First-principles data

Pt₂Zn₂Sn (P-3m1) / HSE06 (remark: doubtful: it includes the strain energy of another functional's geometry) / formation energy from the elements: -0.5 eV per atom
SrNaN (I4mm) / r²SCAN / formation energy from the elements: 0.1 eV per atom
NiCu₂Al₄ (I4/mmm) / HSE06 (remark: doubtful: it includes the strain energy of another functional's geometry) / formation energy from the elements: -0.3 eV per atom
Zn2InNO2 (Cmc21) / MACE-MPA-0 (machine-learned potential) / formation energy from the elements: -1.0 eV per atom
ordered MgS₀.₄Te₀.₆ (I-4m2) / SCAN+rVV10 / formation energy from the elements: -1.2 eV per atom
BaSrMg (F-43m) / PET-MAD-S 1.6 (machine-learned potential) / formation energy from the elements: 0.1 eV per atom
CaGaN (P42/mmc) / SCAN+rVV10 / formation energy from the elements: -0.5 eV per atom
RuPdZn₂ (Fm-3m) / PBEsol / formation energy from the elements: -0.2 eV per atom
TaGa2Al (I4/mmm) / TM / formation energy from the elements: -0.3 eV per atom
CdAlAsSe (R3m) / PET-OMat-S (machine-learned potential) / formation energy from the elements: -0.5 eV per atom
Pt₂Cd₃ (P-3m1) / HSE06 / formation energy from the elements: -0.4 eV per atom
HfZrVN3 (P63mc) / PBEsol / formation energy from the elements: -1.5 eV per atom
AgPd (I4₁/amd) / HSE06 (remark: doubtful: it includes the strain energy of another functional's geometry) / formation energy from the elements: -0.1 eV per atom
Na2SnGeBr6 (R3) / r²SCAN / formation energy from the elements: -1.2 eV per atom
copper germanium sulphide (Cu₂GeS₃) (Imm2) / HSE06 (remark: doubtful: it includes the strain energy of another functional's geometry) / formation energy from the elements: -0.4 eV per atom; vs observed: Cu2GeS3 (Cc): formation enthalpy -214 kJ/mol (by electromotive force measurements)
Au₂HgSiS₂Se₂ (Fmm2) / PET-MAD-S 1.6+D3(BJ) (machine-learned potential) / formation energy from the elements: -0.2 eV per atom
Ba₂AgCuAl₆ (R-3m) / r²SCAN / formation energy from the elements: -0.2 eV per atom
Ti₂Cu₂C (R-3m) / MACE-MPA-0 (machine-learned potential) / formation energy from the elements: -0.4 eV per atom
calcium dioxide (CaO₂) (Cmcm) / HSE06 / formation energy from the elements: -1.9 eV per atom; vs observed: CaO2 (tetragonal, I4/mmm): formation enthalpy -659 kJ/mol
Al₃As₂Sb (Cmc2₁) / r²SCAN / formation energy from the elements: -0.5 eV per atom
Ta2Hf2Ru (I4/mmm) / r²SCAN / formation energy from the elements: -0.1 eV per atom
VTa₄NbC₆ (P3m1) / rMS-RPBEl / formation energy from the elements: -0.6 eV per atom
Pd₆Ge₂Si (P-6) / MACE-MPA-0 (machine-learned potential) / formation energy from the elements: -0.6 eV per atom
V₃TiC₂Ge₂ (P3m1) / r²SCAN / formation energy from the elements: -0.7 eV per atom
In5GaAs3P3 (P3m1) / PBEsol / formation energy from the elements: -0.2 eV per atom
CsLiZnO2 (I-4m2) / PBEsol / formation energy from the elements: -1.6 eV per atom
ordered In₀.₅Al₀.₅Sb (P4/mmm) / PBEsol / formation energy from the elements: 0.1 eV per atom
Ba₆GeO₈ (Fm-3m) / HSE06 / formation energy from the elements: -2.4 eV per atom
Hf2TiGeC4 (P3m1) / HSE06 / formation energy from the elements: -0.1 eV per atom
MgHg₂Zn₂Te₅ (R3m) / r²SCAN+D3(BJ) / formation energy from the elements: -0.5 eV per atom
Sc2Ru2Al (Immm) / MACE-MPA-0 (machine-learned potential) / formation energy from the elements: -0.5 eV per atom
wurtzite gallium(III) arsenide / r²SCAN / formation energy from the elements: -0.4 eV per atom; vs observed: GaAs (F-43m): formation enthalpy -71 kJ/mol (298 K)